[DFT-HSE06] Y4Cu4W7O28(SO4) (P1, no. 1): formation enthalpy = -2.21 eV per atom
[r²SCAN+rVV10] Hf3Al3C5 (P63/mmc, no. 194): elongation of the equilibrium crystal shape = 1, flatness of the minimum-surface-energy crystal shape = 1.22, largest {hkl} Wulff area fraction = 46 %, average surface energy of the equilibrium crystal shape = 2.48 J m⁻², E_f of a 5 nm nanoparticle = -0.487 eV per atom
[r²SCAN+U] Er8Mn3Mo5O28 (C2, no. 5) (remark: 4f moments left out; the magnetic order is undecided): max. atomic moment = 3.93 μ_B, μ_0M_s = 0.00 T, lowest energy among non-FM spin configurations, referenced to FM = -2 meV per magnetic atom
[a fit to the RPA's screening (on r²SCAN's bands)] GaAlAsP (R3m, no. 160): inverse screening radius = 1.21 Å⁻¹
[DFT-r2SCAN] VCo2B4 (001) (Immm, no. 71), NM calculation: E_surf = 2.80 J m⁻²
[DFT-HSE06] HfSe3 (P21/m): theoretical bandgap = 0.95 eV [lab value: optical gap 1.02 eV (ZrSe3 type, diffuse reflectance spectroscopy)]
[r²SCAN+rVV10] MoIn3Al8Sb12 (001) (P1, no. 1) (remark: perhaps lowered by a distortion): E_surf = 0.78 J m⁻²
[r²SCAN+U] Sr2CrO4 (Immm, no. 71): mean atomic volume = 13.0 Å³/atom [lab value: Sr2CrO4 (Pna21): volume 14.80 Å³/atom (diffraction)]
[DD-RSH-CAM with spin-orbit coupling] HgZn4Se4S (Imm2, no. 44): theoretical bandgap = 2.29 eV
[DFT-r2SCAN] Cs12KAu4 (Im-3, no. 204): mean atomic volume = 78.7 Å³/atom
[r²SCAN+rVV10] CuSi2P3 (Cc, no. 9): modulus of elasticity in shear = 66 GPa, Young's modulus of elasticity = 165 GPa
[derived from HSE06, and from the study of doping limits (r²SCAN+rVV10, against HSE06's band edges)] GaAl4Sb5 (Imm2, no. 44): width of the Fermi-level window between the doping limits = 2.10 eV
[DFT-r2SCAN] WMo8 (631) (I4/mmm, no. 139): work function = 4.04 eV
[DFT-r2SCAN] ZrTi2Al (Amm2, no. 38): mean atomic volume = 18.2 Å³/atom
[G0W0 from r²SCAN] sodium hexafluoroarsenate (R-3, no. 148): theoretical QP gap at the G0W0 level = 11.56 eV
[DFT-r2SCAN] Mn2Ga2Ge (C2/m): max. atomic moment = 3.08 μ_B, μ_0M_s = 0.00 T, Fermi-level spin polarization magnitude = 0.00 %, lowest energy among non-FM spin configurations, referenced to FM = -34 meV per magnetic atom
[r²SCAN+rVV10] hexagonal elpasolite Cs2NaGaF6: mean atomic volume = 16.5 Å³/atom
[learned potential, on a structure that it relaxed and DFT didn't] spinel Cu2GeO4 (112) (I41/amd, no. 141), slab: large: MLIP adsorption energy of H2O at the MLIP-relaxed geometry, without DFT relaxation = -1.82 eV, MLIP adsorption energy of NH3 at the MLIP-relaxed geometry, without DFT relaxation = -2.24 eV, E_ads(H2O) − E_ads(NH3) (MLIP energies, MLIP-relaxed geometry, no DFT relaxation) = 0.421 eV
[DFT-r2SCAN] Pd5B (C2/m): mean atomic volume = 13.9 Å³/atom
[band alignment in G0W0 (on r²SCAN's bands)] InSb3O6 (11-20) (R-3, no. 148): ionisation potential of the most stable crystal face from one-shot GW = 6.65 eV, electron affinity from one-shot GW = 2.76 eV
[DFT-r2SCAN] SnTaNbO6 (010) (Cm, no. 8): E_surf = 0.68 J m⁻²
[RPBE] Fe6GaAl5 (010) (Cmmm, no. 65): E_ads(N) from RPBE = -0.67 eV
[DFT-r2SCAN] rhombohedral molybdenum diboride (10-17): E_surf = 2.89 J m⁻²
[r²SCAN+rVV10] hexagonal Sb2Te (P-3m1, no. 164): elongation of the equilibrium crystal shape = 1, flatness of the minimum-surface-energy crystal shape = 2.11, largest {hkl} Wulff area fraction = 46 %, average surface energy of the equilibrium crystal shape = 0.35 J m⁻², E_f of a 5 nm nanoparticle = 0.034 eV per atom, ECS sphericity = 0.82
[HSE06+D3] HgGa4Sb4Te (R3m, no. 160): theoretical bandgap = 0.79 eV
[r²SCAN+U] SrZnCo(PO4)2 (P-1, no. 2): formation enthalpy = -2.51 eV per atom
[DFT-r2SCAN] Ni3B (Pnma), (210) surface, no spin: E_surf = 2.82 J m⁻²
[DFT-r2SCAN] Mg31Ru32AlP32 (Cm, no. 8): theoretical bandgap = 0.00 eV
[DFT-r2SCAN] Al4As3N (P-43m, no. 215): formation enthalpy = -0.62 eV per atom
[DFT-r2SCAN] Zr4ZnSi (P4/mcc): magnetic moment = 0.00 Bohr magnetons per atom
[r²SCANh] La3GaO6 (Cmc21, no. 36): magnetic moment = 0.00 Bohr magnetons per atom
[derived from HSE06, and from the study of doping limits (r²SCAN, against HSE06's band edges)] barium indate (Ima2, no. 46): width of the Fermi-level window between the doping limits = 2.27 eV